First-principles data

HgSSeZn [P3m1], on the lattice of CdHgSSe | PBEsol | mean distance to the nearest neighbour 2.497 Å | mean distance from the Zn site to its 4 nearest neighbours 2.533 Å
As3AuO6 [C2/m], at 2 GPa | r2SCAN (remark: doubtful) | hole mass (harmonic mean over directions) 0.865 m_e
Cu3NbS3Se [R3m] | HSE06 | volume 21.9 Å³/atom
C6Ge3Pb [R3m] | revTPSS (remark: doubtful: it includes the strain energy of another functional's geometry) | formation energy 0.83 eV/atom
CoFe6 [R-3m] | MEAM (force field) (remark: without LO-TO splitting) | highest zone-center phonon frequency 289 cm-1
Ag2S3SeSnSr [P1], +0.75% uniaxial strain along [010] | HSE06 | calculated smallest direct gap 1.867 eV | energy relative to the unstrained cell 0.072 meV/atom | uniaxial stress, positive in tension 0.171 GPa
Ca4RhSn3 [Pmm2] | LAK | calculated band gap 0.00 eV
Hf2TiFe4Ge4 [Immm] | r2SCAN | density of states within about 0.4 eV of the Fermi level 0.565 states/eV per atom | spin polarisation near the Fermi level -38.98 % | largest spin moment on one atom 2.386 μB
Ag2Co5Cu [Cmmm] | LDA | density of states within about 0.2 eV of the Fermi level 1.254 states/eV per atom | spin polarisation near the Fermi level -75.29 % | shear modulus (Hill average) 71.94 GPa | Young's modulus (Hill average) 193.5 GPa | largest spin moment on one atom 1.630 μB | magnetocrystalline anisotropy (positive for an easy axis) 0.088 meV/atom
Co3Cu6TiZr2 [Fmmm], +0.8% biaxial strain in the (001) plane | HSE06 | calculated band gap 0.00 eV
orthorhombic O4PV [Cmcm], spins up-down-up-down | HSE03 | calculated band gap 2.97 eV
PtTe2 (platinum ditelluride) [Pa-3] | r2SCAN+D3(BJ) | volume 24.1 Å³/atom; vs observed: PtTe2 (P-3m1): volume 24.43 Å³/atom (diffraction)
C2CrN2Ti3 [P3m1], on the lattice of CrMo3C2N2 | HISS+SOC | density of states within about 0.2 eV of the Fermi level 0.251 states/eV per atom
LaCuSeSO8 [P3m1] | PBEsol (remark: doubtful) | hole mass (harmonic mean over directions) 2.811 m_e
CaCoIn2 [Cmcm] | r2SCAN | volume 21.3 Å³/atom
Hf2SnS4Se2 [P3m1], at 1 GPa | rev-vdW-DF2 | hole mass (harmonic mean over directions) 0.310 m_e
TaIr2 [Fd-3m], on the lattice of TaCo2 | LDA (VWN) | density of states within about 0.2 eV of the Fermi level 0.848 states/eV per atom
Ti3B2O [C2/m] | HSE06 (remark: doubtful: it includes the strain energy of another functional's geometry) | formation energy -1.32 eV/atom
Sn3U [Pm-3m] | CHGNet 0.3.0 (machine-learned potential) (remark: not the ground state) | volume 25.3 Å³/atom; vs observed: volume 24.38 Å³/atom (diffraction)
ScPd6Bi [P4/mmm] | AM05 (remark: doubtful: it includes the strain energy of another functional's geometry) | formation energy -0.54 eV/atom
GeS [Imma], at 1.5 GPa | PBEsol+D3(BJ)+SOC | density of states within about 0.2 eV of the Fermi level 0.045 states/eV per atom
Bi2Pb9Sn [P4/mmm] | PBEsol | density 11.16 g/cm³ | mean distance to the nearest neighbour 3.415 Å | lattice constant a 4.829 Å | lattice constant c 15.32 Å | mean distance from the Pb site to its 12 nearest neighbours 3.481 Å
Ga3InLa4Zn4 [Pm] | HSE06 | volume 23.6 Å³/atom
Bi2Hg [P-3m1] | mBEEF | volume 32.8 Å³/atom
AlInTe4Zn [I-4] | PET-OMAD-S (machine-learned potential) | formation energy -0.36 eV/atom
B1 rubidium fluoride, +2% uniaxial strain along [001] | PBEsol+D3(BJ) | volume 21.4 Å³/atom; vs observed: unstrained RbF (Fm-3m): volume 22.43 Å³/atom (diffraction)
Br6NbRb2 [Fm-3m] | PBEsol | density of states within about 0.2 eV of the Fermi level 0.982 states/eV per atom | shear modulus (Hill average) 7.21 GPa | Young's modulus (Hill average) 18.44 GPa | elastic constant C11 20.46 GPa | elastic constant C12 10.73 GPa | elastic constant C44 9.38 GPa
C6H8N10O10 [P-1], +1.6% biaxial strain in the (010) plane, other dimensions held | rVV10 | energy relative to the unstrained cell 0.986 meV/atom | mean in-plane stress, positive in tension 0.985 GPa
RhPtCu2Al2 [Fmm2] | BLYP | density of states within about 0.2 eV of the Fermi level 0.505 states/eV per atom
Al2CoSr [P21/m] | optB88-vdW | density of states within about 0.4 eV of the Fermi level 0.728 states/eV per atom
AsBeP [Pna21] | PET-OMAD-S (machine-learned potential) (remark: without LO-TO splitting) | highest zone-center phonon frequency 599 cm-1
Pb5Se7Sn2 [Immm], Immm order with 43% unlike pairs | HSE12s | calculated smallest direct gap 0.257 eV